Calculated properties

monoclinic GeO₂ (C2/c) by HSE06@PBE -> calculated Eg (direct) 5.544 eV [measured: GeO2 (rutile, P42/mnm): band gap 4.68 eV (10 K, optical absorption)]
Rb2HgF4 (I4/mmm), on the lattice of Cs2HgF4 by PBE0@PBE -> calculated Eg (direct) 6.017 eV
BaPbSr2Hf4O12 (I4/mmm), +0.5% biaxial strain in the (001) plane by PBE -> calculated Eg (direct) 3.709 eV
monoclinic ordered MoS₁.₂₅Se₀.₇₅ (Pm), Pm order with 50% unlike pairs by rVV10 -> calculated Eg (direct) 1.185 eV
rhombohedral BaPbS₂ (R-3m) by PBE -> calculated Eg (direct) 1.856 eV
tetragonal NaMnBi (P4/nmm), +1.5% biaxial strain in the (110) plane by PBE0 -> calculated Eg (direct) 1.683 eV, largest single-site spin moment (m_max) 4.348 Bohr magnetons [measured: unstrained NaMnBi (P4/nmm): ordered moment 4.5 μB (for Mn, give or take 0.1, at 16 K, by neutron diffraction)]
trigonal RbAgI₂ (P-3m1), at 3 GPa by WC -> calculated Eg (direct) 2.597 eV
trigonal Mo₃WS₅Se₃ (P3m1), -0.8% biaxial strain in the (0001) plane by HSE06@PBE -> calculated Eg (direct) 2.120 eV
rhombohedral Sc₂AlGaO₆ (R3) by PBEsol -> calculated Eg (direct) 4.432 eV
h-BN, +3% uniaxial strain along [1-100], other dimensions held by rev-vdW-DF2 -> calculated Eg (direct) 3.368 eV [measured: BN (hexagonal (h-BN), P63/mmc): smallest direct gap 6.45 eV (film, doped, 300 K, photocurrent excitation spectroscopy)]
In5ScN6 (Pmm2) by B3LYP -> calculated Eg (direct) 1.474 eV
tetragonal LuYAl₂O₆ (P4/mmm), at 4 GPa by PBEsol -> calculated Eg (direct) 3.553 eV
rhombohedral MoSeTe (R3m), +2.4% biaxial strain in the (0001) plane by optB86b-vdW -> calculated Eg (direct) 1.108 eV
In₆Se₅S, sheet, -1.2% biaxial strain in its plane by HSE06@PBE -> calculated Eg (direct) 2.770 eV
anatase TiO₂ by GW (G₀W₀@PBEsol) -> calculated Eg (direct) 3.962 eV [measured: smallest direct gap 3.98 eV (anatase, experiment quoted from earlier work)]
monoclinic Sn₃GeSi₂N₈ (C2), -0.8% uniaxial strain along [010] by WC -> calculated Eg (direct) 0.960 eV